{"formula": "Sr2TiRuO6", "sg": "I4/m", "case": "at 5 GPa", "xc": "PBEsol+DMFT", "largest lasting moment of a d shell in the paramagnet [μB]": 1.530, "largest instantaneous moment of a d shell [μB]": 1.973}
{"formula": "tetragonal CaPdGa₂Ge", "sg": "I4mm", "xc": "MACE-MPA-0 (machine-learned potential)", "bulk modulus [GPa]": 58}
{"formula": "orthorhombic CaAuCu", "sg": "Imm2", "xc": "DFT (PBEsol)", "bulk modulus [GPa]": 76}
{"formula": "tetragonal CaZrSb", "sg": "P4/nmm", "xc": "HSE06 hybrid DFT", "bulk modulus [GPa]": 64}
{"formula": "La6Al2NO", "sg": "Fm-3m", "xc": "r2SCAN meta-GGA", "formation energy [eV/atom]": -1.2}
{"formula": "monoclinic Y₃AlGeO₈", "sg": "Cm", "xc": "r2SCAN+rVV10", "theoretical band gap [eV]": 3.3}
{"formula": "hexagonal Cu₂Si", "sg": "P-62m", "xc": "N12", "density of states within about 0.2 eV of the Fermi level [states/eV per atom]": 0.259}
{"formula": "triclinic Sc₂AsPSe₆Te₂", "sg": "P1", "xc": "PET-OMat-S (machine-learned potential)", "bulk modulus [GPa]": 21}
{"formula": "monoclinic Hf₂CrMn₂Fe", "sg": "C2/m", "xc": "r2SCAN meta-GGA", "remark": "doubtful", "net magnetic moment [μB/atom]": 0.7}
{"formula": "trigonal ZrPt₂S₂Se₄", "sg": "P3m1", "xc": "rVV10", "density of states within about 0.2 eV of the Fermi level [states/eV per atom]": 0.142, "shear modulus (Hill average) [GPa]": 27.78, "Young's modulus (Hill average) [GPa]": 69.28, "elastic constant C11 [GPa]": 140.9, "elastic constant C12 [GPa]": 40.95, "elastic constant C13 [GPa]": 22.22}
{"formula": "hexagonal CaZnPb", "sg": "P6₃mc", "case": "pressurized to 0.5 GPa", "xc": "r2SCAN meta-GGA", "density of states within about 0.2 eV of the Fermi level [states/eV per atom]": 0.094}
{"formula": "triclinic K₂Ag₂Cd₂Se₃S", "sg": "P1", "xc": "DFT (PBEsol)", "mean electronic relative permittivity": 5.502, "long-wavelength refractive index (mean over directions)": 2.346}
{"formula": "rhombohedral WAl₅", "sg": "R32", "xc": "SOGGA", "formation energy [eV/atom]": -0.1}
{"formula": "Ba2Ag2S2Se", "sg": "C2/m", "case": "-1.5% biaxial strain in the (001) plane", "xc": "DFT (PBEsol)", "energy relative to the unstrained cell [meV/atom]": 3.882, "mean in-plane stress, positive in tension [GPa]": -1.543}
{"formula": "rhombohedral BSe", "sg": "R-3m", "xc": "DD-r2SCANH", "theoretical smallest direct gap [eV]": 4.128}
{"formula": "monoclinic Na₂YBiTe₂Se₂", "sg": "P2/m", "xc": "mTASK", "remark": "doubtful", "mean electron effective mass [m_e]": 0.33}
{"formula": "rock-salt MgSe", "xc": "DFT (PBEsol)", "highest zone-centre vibration of the computed cell [cm⁻¹]": 322.5}
{"formula": "tetragonal CaIrSn", "sg": "P4/nmm", "case": "(001)-plane biaxial strain: +3%", "xc": "HSE06 hybrid DFT", "remark": "without LO-TO splitting", "highest zone-center phonon frequency [cm-1]": 211}
{"formula": "monoclinic Tl₂SnPbS₃", "sg": "Cm", "xc": "HSE06 hybrid DFT", "formation energy [eV/atom]": -0.4}
{"formula": "rhombohedral MnPtF₆", "sg": "R-3", "xc": "HSE06 hybrid DFT", "lattice constant a [Å]": 5.315, "lattice constant c [Å]": 14.00, "density [g/cm³]": 5.295, "mean distance to the nearest neighbour [Å]": 1.955, "shortest distance from Pt to its first shell of neighbours [Å]": 1.934, "longest distance from Pt to its first shell of neighbours [Å]": 1.934, "experiment": "a = 5.09, c = 14.23 Å (LiSbF6 type, powder), density = 5.64 g/cm³ (LiSbF6 type, powder)"}
{"formula": "trigonal BaInSnH", "sg": "P3m1", "xc": "DFT (PBEsol)", "formation energy [eV/atom]": -0.5}
{"formula": "orthorhombic ZnAsTe", "sg": "Pmn2₁", "case": "at the lattice parameters of CoAsTe", "xc": "HISS", "theoretical band gap [eV]": 0.0}
{"formula": "A15 Nb₃Ge", "case": "+3% uniaxial deformation along [001]", "xc": "DFT (PBEsol)", "volume [Å³/atom]": 17, "experiment": "unstrained Nb3Ge (Pm-3n): volume = 17.25 Å³/atom (diffraction)"}
{"formula": "In3PAsSb", "sg": "Cm", "xc": "DFT-LDA", "volume [Å³/atom]": 29}
{"formula": "tetragonal Ga₂AlN₃", "sg": "I-4m2", "case": "pressurized to 2.5 GPa", "xc": "r2SCAN meta-GGA", "theoretical smallest direct gap [eV]": 2.990, "experiment": "Ga2AlN3 (alloy, P63mc): band gap = 4.09 eV (film, photoluminescence peak)"}
{"formula": "SnHfSiGeO7", "sg": "P1", "case": "-1.2% uniaxial strain along [001]", "xc": "rev-vdW-DF2", "theoretical band gap [eV]": 3.0}
{"formula": "monoclinic InGaV₂O₈", "sg": "C2/m", "xc": "DFT (PBEsol)", "remark": "doubtful", "mean electron effective mass [m_e]": 2.78}
{"formula": "tetragonal Co₂TaSi₂", "sg": "I4/mmm", "xc": "HSE12s", "lowest optical phonon at the zone centre (negative if imaginary) [cm⁻¹]": 129.3}
{"formula": "orthorhombic In₃P₂Sb", "sg": "Imm2", "xc": "HSE06 hybrid DFT", "theoretical band gap [eV]": 0.6}
{"formula": "CsRbLa2O4", "sg": "P-6m2", "case": "-1.5% biaxial strain in the (0001) plane", "xc": "SevenNet-0 (machine-learned potential)", "energy relative to the unstrained cell [meV/atom]": 5.149, "mean in-plane stress, positive in tension [GPa]": -2.692}
{"formula": "triclinic ZnTlAlSe₃Te", "sg": "P1", "case": "(001)-plane biaxial strain: -0.5%", "xc": "DFT (PBEsol)", "volume [Å³/atom]": 27}
{"formula": "hexagonal TiNi₂Al", "sg": "P6₃/mmc", "xc": "SevenNet-0 (machine-learned potential)", "bulk modulus [GPa]": 167}